With r2SCAN+rVV10, we obtain for VO2F (space group Cc) a magnetization M of 0.00 μB per atom. With rev-vdW-DF2, we obtain for HfNBr (space group Pmmn) a mean atomic volume of 21.2 A^3/atom. Experiment gives it a volume of 21.12 Å³/atom (diffraction). Calculations on cubic Ag8Sb6O19 (space group I23) (element: Ag, temperature: 600, vacancies: 0) with PET-MAD corrected by r2SCAN, by classical dynamics yield a logarithm of the silver tracer diffusion coefficient D* (or its upper limit) in the pristine crystal at 600 K of -5.67 log₁₀ of cm²/s and an activation energy for Ag diffusion in the perfect crystal from MD with a DFT-corrected potential of 0.16 eV. With HSE06, we obtain for cubic Cs2HgSe (space group Fm-3m) a theoretical minimum direct band gap of 2.66 eV and a theoretical E_gap with SO coupling of 2.27 eV.